First-principles data

| crystal | space group | case | theory | remark | result | expt. |
|---|---|---|---|---|---|---|
| CsRbNiCl5 | Imm2 | - | r2SCAN | - | heat of formation -1.5 eV atom⁻¹ | - |
| trigonal Bi2Te | P-3m1 | substitutional tin on the bismuth site (Sn_Bi) (site 2 of 3), on 1 of 24 sublattice sites | LDA | doubtful: it includes the strain energy of another functional's geometry | energy of substitution -0.3 eV | - |
| chalcopyrite CdSnP2 | - | - | r2SCAN | - | cell parameter a 5.938 Å; c-axis length 11.58 Å | a = 5.9, c = 11.513 Å (X-ray diffraction) |
| tetragonal ScCo4Sb2 (100) surface | P42/mnm | 3.6 Å thick | HSE06 | - | E_vac − EF 4.3 eV | - |
| NbCo2Sn | Pmma | neutral Co vacancy (site 1 of 2), 32-atom cell, from the pure elements | PET-OMat-S (machine-learned potential) | - | defect formation enthalpy ΔHf 0.2 eV | - |
| tetragonal CdSn4Te5 | I4 | - | PET-OMAD-S (machine-learned potential) | - | volume 30 Å3/atom | - |
| hexagonal Sc2Ru12P7 | P-6 | substitutional chlorine on the phosphorus site (Cl_P) (7-fold site), on 1 of 14 sublattice sites | HSEsol | - | mean density of states in a window of roughly ±0.4 eV centred on EF 0.228 states/eV per atom | - |
| tetragonal Mo8Ru | I4/mmm | neutral missing molybdenum atom (v_Mo) (next to 8 Mo), in the ruthenium-rich limit, using a cell of 27 atoms | PBEsol | - | defect formation enthalpy ΔHf 2.7 eV | - |
| WC-type RuB | - | substitutional antimony on the ruthenium site (Sb_Ru), on 1 of 18 sublattice sites | SG4 | doubtful: it includes the strain energy of another functional's geometry | energy of substitution 4.8 eV | - |
| orthorhombic Sc5Si2Bi | Fmmm | substitutional antimony on the silicon site (Sb_Si), on 1 of 8 sublattice sites | r2SCAN | - | cell parameter a 10.33 Å; unit-cell edge length b 10.52 Å; c-axis length 12.72 Å; doped-site bond distance d_avg, averaged over the 9 nearest neighbours 2.945 Å; relative change in volume per atom 1.348 % | - |
| monoclinic Ta3Si5C8 | Pm | neutral missing tantalum atom (v_Ta) (site 2 of 3), simulation box of 32 atoms | LDA | - | mean density of states in a window of roughly ±0.4 eV centred on EF 0.213 states/eV per atom | - |
| hexagonal ScZrIn | P63/mmc | - | r2SCAN+D3(BJ)-ATM | - | volume 22 Å3/atom | - |
| orthorhombic Mn3ReAl2 | Amm2 | - | MACE-MPA-0 (machine-learned potential) | - | heat of formation -0.3 eV atom⁻¹ | - |
| Ti2RuNiGe2 | Pmn21 | (100) surface, 3.8 Å film | r2SCAN | - | E_vac − EF 4.6 eV | - |
| hexagonal ScCr6Ge6 (10-11) surface | P6/mmm | 3.8 Å thick | HISS | - | mean density of states in a window of roughly ±0.2 eV centred on EF 0.256 states/eV per atom | - |
| ScHf3N2 | P-3m1 | neutral N interstitial, 36-atom cell | HSE06 | - | mean density of states in a window of roughly ±0.4 eV centred on EF 0.440 states/eV per atom | - |